[GGA-PBEsol] SnSiO₄ [#5], (010)-plane biaxial strain: -1.2%: m_e* = 0.64 mₑ
[LDA] zinc-blende CdS [F-43m], -1.5% biaxial strain in the (111) plane: calculated band-gap energy = 0.74 eV [experimental value: unstrained CdS (sphalerite, F-43m): band gap 2.42 eV (298 K)]
[r²SCAN] InSb₂P₃ [#44], keeping the InAl₂P₃ lattice: density of electronic states g(E) within roughly 0.2 eV on either side of the Fermi level = 0.303 states/eV per atom
[PET-OMAD-S (machine-learned potential)] 4H-SiC [#186], (0001)-plane biaxial strain: -3.6%: strain-induced change in total energy = 51.27 meV per atom, mean biaxial stress (tension positive) = -23.47 GPa
[GGA-PBEsol] Sr₂NiCoO₆ [#123]: ρ = 5.972 g/cc, mean nearest-neighbour distance = 2.037 Å, length of lattice vector a = 5.320 Å, c = 3.820 Å, ⟨d_NN⟩ (Ni site, 6-fold coordination) = 1.900 Å
[GGA-PBE] AlGa4PAs4 [Cm]: ρ = 4.577 g/cc, mean nearest-neighbour distance = 2.446 Å, length of lattice vector a = 13.35 Å, cell length b = 4.031 Å, c = 9.862 Å, angle β between the conventional lattice vectors a and c = 119.5 °
[rVV10] Cu₂CdSnO₄ [#99]: length of lattice vector a = 3.879 Å, c = 7.746 Å, ρ = 6.015 g/cc, mean nearest-neighbour distance = 2.046 Å
[GGA-PBE] Co₄GePt [#187]: volume per atom = 12.5 Å³/atom
[GGA-PBE] GeSn2N4 [Pm]: volume per atom = 15.4 Å³/atom
[LDA] 2H-WS₂: volume per atom = 16.9 Å³/atom [experimental value: volume 17.68 Å³/atom (diffraction)]
[PW91] EuTiO3 [Pm-3m]: calculated band-gap energy = 0.00 eV
[GGA-PBE] PtPdNi2Si4 [Pm], +1.2% biaxial strain in the (001) plane: length of lattice vector a = 5.473 Å, cell length b = 3.490 Å, c = 5.807 Å, ρ = 7.954 g/cc, mean nearest-neighbour distance = 2.345 Å, minimum first-shell distance around Ni = 2.319 Å
[GGA-PBE] In₂GaAs₃ [#44]: volume per atom = 27.5 Å³/atom
[HSE] Si₂GeO₆ [#5], (001)-plane biaxial strain: -2%: calculated minimum direct band gap = 6.688 eV
[SevenNet-l3i5 (machine-learned potential)] Cu₅Co₃ [#187]: volume per atom = 12.4 Å³/atom
[HSE06@PBE] AlBNP [P-6m2], +2% biaxial strain in the (0001) plane: calculated minimum direct band gap = 0.833 eV
[GGA-PBEsol] Cs3BiSbBr9 [P3m1], +3.38% shear strain between [11-20] and [1-100]: harmonic mean of the directional hole effective masses = 1.014 mₑ, strain-induced change in total energy = 0.720 meV per atom, shear stress = 0.183 GPa
[PET-MAD-S 1.6 (machine-learned potential)] 4H-Ge [P63/mmc], +1.5% biaxial strain in the (10-10) plane (remark: without LO-TO splitting): ω_max(Γ) = 281 1/cm [experimental value: unstrained Ge (diamond type, Fd-3m): highest zone-centre phonon 301 cm⁻¹ (Raman scattering)]
[GGA-PBE] InGa₃Sb₄ [#215], -2.25% (111) biaxial strain, out-of-plane dimension fixed: mean nearest-neighbour distance = 2.675 Å, minimum first-shell distance around In = 2.777 Å, longest In–neighbour distance in the first coordination sphere = 2.789 Å
[PBE+U] Tl₃CoF₆ [#139]: formation energy = -2.12 eV atom⁻¹
[GGA-PBE] Ga₂TeS [#46], (001)-plane biaxial strain: +0.75%: volume per atom = 26.5 Å³/atom
[PBE+D3(BJ)] Ga₂TeSe [#164], uniaxially strained by -0.75% along [11̄00] (remark: without LO-TO splitting): ω_max(Γ) = 295 1/cm
[MACE-MPA-0 (machine-learned potential)] α-PbO2-type TiO₂, uniaxially strained by -1% along [001]: strain-induced change in total energy = 0.787 meV per atom, tension-positive uniaxial stress = -2.386 GPa
[GGA-PBEsol] TaMnC [#119] (remark: not the ground state): formation energy = -0.09 eV atom⁻¹
[GGA-PBEsol] CsKCl₂ [#166], (0001)-plane biaxial strain: -0.5%: calculated band-gap energy = 4.93 eV
[revPBE] HfZr₃O₈ [#115]: m_e* = 0.88 mₑ
[GGA-PBEsol] L21 ZnCo₂Ge, keeping the FeCo₂Ge lattice (remark: doubtful): density of electronic states g(E) within roughly 0.2 eV on either side of the Fermi level = 0.644 states/eV per atom, spin polarization around the Fermi energy = 19.51 %
[rev-vdW-DF2] InAgO [#28]: longest In–neighbour distance in the first coordination sphere = 2.174 Å
[rev-vdW-DF2] ScGe₂SbSe₅ [#156], (0001)-plane biaxial strain: -0.75%: m_e* = 0.58 mₑ
[optB86b-vdW] Ta₃Li [#223]: density of electronic states g(E) within roughly 0.2 eV on either side of the Fermi level = 1.204 states/eV per atom
[GGA-PBEsol] PdCo₂ [#164]: volume per atom = 12.0 Å³/atom
[vdW-DF2] matlockite-type BaFCl [P4/nmm]: lowest zone-center optical phonon frequency (negative if imaginary) = 80.20 1/cm